{"compound": "AlRuY2(110) slab", "space_group": "Fm-3m", "method": "r2SCAN", "WF [eV]": 3.42}
{"compound": "Chevrel-phase Mo6TlS8(01-12) slab", "method": "r2SCAN", "WF [eV]": 5.30}
{"compound": "Tl2TeI4", "space_group": "I4/mmm", "method": "HSE06", "computed minimum direct band gap [eV]": 2.07}
{"compound": "Si: silicon with 1 B, 1 P and 1 H added, and 1 Si removed, in charge state +1, structure 191a16", "method": "Our DFT code (PBEsol)", "total energy change from the initial state [eV]": -1.13}
{"compound": "HfO2: monoclinic HfO2 with 1 Mg and 1 O added, in charge state +2, structure b75328", "method": "Our DFT code (PBEsol)", "total energy change from the initial state [eV]": 1.68}
{"compound": "HfK2I6", "space_group": "P-3", "method": "HSE06", "computed band gap [eV]": 3.19}
{"compound": "Rh2ZrY", "space_group": "Pm-3m", "method": "r2SCAN+rVV10", "D_calc [g/cm3]": 8.59, "energy relative to competing phases [meV/atom]": 31, "cohesive energy (E_coh) [eV/atom]": 6.32, "total density of states (TDOS) at E_F [per eV per atom]": 0.71}
{"compound": "Ba2MgPoO6", "space_group": "Fm-3m", "method": "r2SCAN+rVV10", "D_calc [g/cm3]": 7.11, "energy relative to competing phases [meV/atom]": -86, "cohesive energy (E_coh) [eV/atom]": 4.95}
{"compound": "Ni4Pr3Ba", "space_group": "P21/m", "method": "r2SCAN", "D_calc [g/cm3]": 6.84, "energy relative to competing phases [meV/atom]": 79, "total density of states (TDOS) at E_F [per eV per atom]": 0.73}
{"compound": "10^19.63 cm⁻³ Na-doped SnS from growth at 450 °C and anion share 1", "method": "Our DFT code (r2SCAN)", "remark": "in holes, at the solubility limit", "log₁₀ of the upper limit on doping in cm⁻³": 20.40}
{"compound": "PrCo2B2", "space_group": "I4/mmm", "method": "r2SCAN", "average volume per atom [Å3/atom]": 12.9}
{"compound": "Tl4CdPt3Cs2", "space_group": "P6/mmm", "method": "r2SCAN", "ΔE_f [eV/atom]": -0.28}
{"compound": "BaPoO3", "space_group": "Pna21", "method": "r2SCAN", "total magnetic moment per atom [Bohr magnetons per atom]": 0.00}
{"compound": "Al PKA in GaP (ε = +1.7%)", "method": "VASP (LDA)", "minimum kinetic energy an atom needs to be displaced from its lattice site [eV]": 8.78, "formation energy of the Frenkel defect [eV]": 4.98, "activation energy for return [eV]": 0.474, "relaxation volume of the pair [Å³]": -1.16}
{"compound": "AlZr3(100) slab", "space_group": "Pm-3m", "method": "PBE", "surface energy σ [J m-2]": 1.68}
{"compound": "Ce:{Y12}[Al8](Al12)O48", "method": "VASP (LDA)", "luminescence energy [eV]": 2.376, "vibrational linewidth at room temperature [meV]": 225}
{"compound": "Ti on nitride planes Al·Al·Ga·Al·Ga·Al·Al·Al on GaN at −2.1% strain, In in channel plane 2", "method": "PBEsol", "remark": "planes in order from the GaN", "average potential barrier height [eV]": 1.19, "smallest buckling amplitude among the nitride planes [Å]": 0.59, "2DEG depth [Å]": 3.51}
{"compound": "PtCaLiSb(100) slab", "space_group": "F-43m", "method": "r2SCAN", "surface energy σ [J m-2]": 0.60}
{"compound": "Al4Y3C5", "space_group": "P3m1", "method": "r2SCAN", "average volume per atom [Å3/atom]": 14.2}
{"compound": "NaGdS2", "space_group": "C2/m", "lab value": "NaGdS2 (R-3m): saturation moment per atom = 1.8 μB (powder, 0.5 K, SQUID magnetometry)", "method": "r2SCAN", "remark": "the magnetic order is undecided", "total magnetic moment per atom [Bohr magnetons per atom]": 0.58}
{"compound": "In2O3: In2O3 with 1 Ga, 1 Sn and 1 H added, and 2 In and 1 O removed, in charge state +2, structure c10f62", "method": "Our DFT code (PBEsol)", "total energy change from the initial state [eV]": -1.04}
{"compound": "zircon-type VBiO4", "method": "DD-r2SCANH with spin-orbit coupling", "difference between the lowest direct and fundamental band gaps (E_dir − E_g) in DD-r2SCANH [eV]": 0.00}
{"compound": "DyCa2Si3(310) slab", "space_group": "Pnma", "method": "r2SCAN", "surface energy σ [J m-2]": 0.94}
{"compound": "CaSn(BO3)2", "space_group": "R-3", "method": "DD-r2SCANH with spin-orbit coupling", "difference between the lowest direct and fundamental band gaps (E_dir − E_g) in DD-r2SCANH [eV]": 0.37}